First-principles data

B1 BaO, +4.5% shear deformation between [001] and [110] / r2SCAN (remark: without LO-TO splitting) / top zone-centre optical mode: 105 1/cm; vs lab value: unstrained BaO (Fm-3m): highest zone-centre phonon = 146 cm⁻¹ (infrared TO mode)
CaCoMnGe2 (I-4m2), under biaxial strain of +1.5% in the (001) plane / PBEsol (remark: without LO-TO splitting) / top zone-centre optical mode: 299 1/cm
Y2NiAg (Amm2), +4.5% shear deformation between [001] and [100] / r2SCAN (remark: without LO-TO splitting) / top zone-centre optical mode: 186 1/cm
ZrIrCoAl (F-43m), +2.4% biaxial strain in the (001) plane, other dimensions held / HSE06 (remark: without LO-TO splitting) / top zone-centre optical mode: 268 1/cm